First-principles data

Formula, Space group, observed, Theory, Result
orthorhombic BeV₂B₂, No. 71, -, r2SCAN meta-GGA, density 5.06 g/cm³; energy above competing phases 36 meV/atom; cohesive energy 5.81 eV/atom; states at Fermi level 0.15 per eV per atom
monoclinic PdS₂Br₆, No. 5, -, r2SCAN+rVV10, volume 31.5 Å³ per atom
tetragonal ZnMnBaP₂, No. 119, -, "r2SCAN linear response, Monte Carlo", Néel temperature by linear response 349 K
monoclinic Fe₃Na₇O₁₀, No. 12, -, r2SCAN+U, energy of formation -1.58 eV per atom
Y2Co15Al2, R-3m, -, r2SCAN meta-GGA, volume 12.9 Å³ per atom
tetragonal W₂NaO₆, No. 107, -, r2SCAN+U, density 6.68 g/cm³; energy above competing phases 78 meV/atom; states at Fermi level 0.08 per eV per atom
tetragonal CoHgSe₂, No. 122, -, r2SCAN meta-GGA, energy of formation -0.28 eV per atom
orthorhombic FeGe₃O₈, No. 65, -, r2SCAN+U, energy of formation -1.72 eV per atom
Mg3O(CN2)2, P-3m1, -, "r2SCAN, of the electrons alone, at long wavelengths", refractive index 1.784; birefringence 0.383
RbPdAuCl4, P21/m, -, "PET-MAD, harmonic, on a structure that the potential relaxed and DFT didn't", lowest optical phonon at Γ (negative if imaginary) by a learned potential 22 cm⁻¹; highest phonon at Γ without the LO shift by a learned potential 329 cm⁻¹; lowest phonon among the waves that double the cell (negative if imaginary) by a learned potential -7 cm⁻¹; top of the phonon spectrum by a learned potential 331 cm⁻¹
monoclinic ZnPr₂O₄, No. 12, -, r2SCAN meta-GGA, volume 15.6 Å³ per atom
tetragonal Cu₂La₂CaO₆, No. 107, -, r2SCAN meta-GGA, largest atomic moment 0.52 μB; magnetisation 0.00 T; lead of parallel spins over the best other order -71 meV per magnetic atom
Sr3Ca3As4, P63mc, -, "the learned potential PET-MAD, at its own relaxed structure and not DFT's", "volume in a learned potential, at its own relaxed structure 30.80 Å³ per atom; formation energy in a learned potential, at its own relaxed structures -1.245 eV per atom; energy above rivals in a learned potential, at its own relaxed structures 144 meV per atom"
hexagonal Rh₃TbB₂, No. 191, -, DFT (PBE), energy of formation -0.71 eV per atom
monoclinic FeRbSe₂, No. 15, "ordered moment = 2.66 μB (for Fe, by neutron diffraction)", r2SCAN+rVV10, largest atomic moment 3.33 μB; magnetisation 0.00 T
cubic CuCoHf₂, No. 225, -, DFT (PBE), density 12.15 g/cm³; energy above competing phases 39 meV/atom; cohesive energy 5.58 eV/atom; states at Fermi level 0.75 per eV per atom
orthorhombic CuK₂Sb, No. 63, -, r2SCAN+rVV10, net moment 0.00 μB per atom
chalcopyrite SnMgP₂, -, -, r2SCANh, net moment 0.00 μB per atom
layered perovskite MgRb₂F₄, -, -, "an optimally tuned hybrid (PBE-based, with a spin-orbit correction)", "computed excess of the least direct gap over the band gap, by the optimally tuned hybrid 0.10 eV"
hexagonal Rh₃LaB₂, No. 191, -, r2SCAN meta-GGA, mismatch between the filled Rh d states and copper's 0.74 eV
PbAl2O4, Ama2, PbAl2O4 (P21): density = 5640 kg/m³, DFT (PBE), density 5.27 g/cm³; energy above competing phases 7 meV/atom; cohesive energy 5.65 eV/atom
NiFeO2(OH), R3m, -, r2SCAN+U+rVV10, largest atomic moment 3.88 μB; magnetisation 0.00 T; lead of parallel spins over the best other order -77 meV per magnetic atom
Sb6O13, C2, -, r2SCAN meta-GGA, net moment 0.00 μB per atom
Ca4MgSe3F4, R-3m, -, HSE06 hybrid DFT, computed band gap 3.67 eV